Within MACE-MPA-0 (machine-learned potential), rhombohedral Ba2SbTaO6 in R-3 is found to have a lowest optical-branch frequency at the BZ center (negative for an imaginary mode) of -90.17 1/cm.

Within r2SCAN, orthorhombic Ta10Ge3Si3 in Fmm2 (+1% uniaxial strain along [100]) is found to have an atomic volume of 16.3 Å³ per atom.

W5GeSi2 in Ima2 (-1.2% biaxial strain in the (100) plane) was studied in PBEsol, where its a-axis lattice constant equals 5.005 Å, its unit-cell parameter b equals 9.543 Å, its cell parameter along the c axis equals 9.555 Å, its crystal density equals 15.25 g/cm^3, its average distance from each atom to its closest neighbor equals 2.503 Å and its shortest center-to-vertex distance in the W coordination polyhedron equals 2.484 Å.

Within PBE, orthorhombic Si2N2O (disilicon dinitride oxide) in Cmc2_1 is found to have an effective mass of electrons of 0.46 m_0.

Measurements on GaN (F-43m) find a band gap of 3.3 eV (cubic). Within GW (G₀W₀@PBE), zinc-blende GaN in F-43m is found to have a calculated minimum direct band gap of 2.590 eV.

monoclinic FeNiI4 in C2/m was studied in rev-vdW-DF2, where its calculated bandgap energy equals 0.00 eV.

tetragonal CoNiAl2 in P4/mmm (-3.6% biaxial strain in the (110) plane) was studied in PBE, where its atomic volume equals 11.8 Å³ per atom.

When unstrained Fe0.6Ni0.4 (alloy, Fm-3m) is measured, the saturation moment per atom is 1.82 μB. Within LDA (VWN), orthorhombic Fe3Ni2 in Fmmm (-0.5% biaxial strain in the (001) plane) is found to have a magnetic moment of 1.55 μB per atom.

Within PBEsol, tetragonal InGaN2 in P-4m2 (+4.5% uniaxial strain along [001], other dimensions held) is found to have an average distance from each atom to its closest neighbor of 2.045 Å, a shortest center-to-vertex distance in the Ga coordination polyhedron of 2.002 Å and a distance from Ga to its farthest first-shell neighbor of 2.002 Å.

Within r2SCAN, face-centered cubic silver is found to have an electronic DOS in a window of about ±0.2 eV centered on the Fermi energy of 0.250 states/eV per atom and a mean Fermi velocity ⟨vF⟩ of 14.97 10⁵ m/s.

WTaIrPt in Pmm2 (at 8 GPa) was studied in r2SCAN, where its a-axis lattice constant equals 2.768 Å, its unit-cell parameter b equals 4.512 Å, its cell parameter along the c axis equals 4.866 Å, its crystal density equals 20.55 g/cm^3, its average distance from each atom to its closest neighbor equals 2.741 Å and its shortest center-to-vertex distance in the Ta coordination polyhedron equals 2.744 Å.

Within LDA, HfMoN2 in P-3m1 is found to have a lowest optical-branch frequency at the BZ center (negative for an imaginary mode) of 160.8 1/cm.

Within optB88-vdW, an atomically thin sheet of Sc2SeTe2 (+3% uniaxial strain in its plane, at right angles to a shortest lattice vector, other dimensions held) is found to have a calculated minimum direct band gap of 1.052 eV.

cubic Ag2S (silver sulfide) in Pn-3m was studied in PBE+D3, where its GH equals 0.79 GPa, its Hill-averaged Young's modulus equals 2.35 GPa, its c11 equals 52.81 GPa, its c12 equals 51.93 GPa and its c44 equals 1.17 GPa.

Within PBE, hexagonal CrSn2 in P6_422 (remark: not the ground state) is found to have a magnetic moment of 1.05 μB per atom.

tetragonal Hf2Nb2TiC5 in I4mm was studied in PBEsol, where its a-axis lattice constant equals 3.178 Å, its cell parameter along the c axis equals 22.34 Å, its crystal density equals 9.577 g/cm^3, its average distance from each atom to its closest neighbor equals 2.198 Å, its shortest center-to-vertex distance in the Nb coordination polyhedron equals 2.127 Å and its distance from Nb to its farthest first-shell neighbor equals 2.298 Å.

An atomically thin sheet of MoSe2 (molybdenum diselenide) (on the lattice of MoS2) was studied in PBEsol, where its ionization potential (IP) equals 5.20 eV.

tetragonal Ba2HfZrAs4 in P4mm was studied in PBEsol, where its crystal density equals 5.871 g/cm^3, its average distance from each atom to its closest neighbor equals 2.694 Å, its a-axis lattice constant equals 5.010 Å, its cell parameter along the c axis equals 9.512 Å and its avg. 1NN shell distance (As site) equals 2.599 Å.

rhombohedral MgGeN2 (magnesium germanium nitride) in R-3m was studied in PBE, where its Debye characteristic temperature from elastic data equals 803.2 K.

Within RPBE, orthorhombic TaWN2 in Pmm2 is found to have an electronic DOS in a window of about ±0.2 eV centered on the Fermi energy of 0.406 states/eV per atom and a mean Fermi velocity ⟨vF⟩ of 4.941 10⁵ m/s.

Experimentally, Mn3GaN (Pm-3m) has a volume of 11.85 Å³/atom (diffraction). Within MACE-MPA-0 (machine-learned potential), cubic Mn3GaN (manganese gallium nitride) in Pm-3m is found to have an atomic volume of 11.0 Å³ per atom.

tetragonal MnCoNi6 in P4/mmm (+1.6% biaxial strain in the (001) plane) was studied in PBE, where its magnetic moment equals 1.11 μB per atom.

monoclinic Hf4ZrW3C8 in Cm (-1.2% biaxial strain in the (001) plane) was studied in PBEsol, where its distance from W to its farthest first-shell neighbor equals 2.371 Å and its ε⊥ (normal to the (001) plane) equals 0.813 %.

Within AM05, orthorhombic MnFe2Pt3Ni6 in Pmm2 (+3.6% biaxial strain in the (100) plane) is found to have a magnetic moment of 1.18 μB per atom.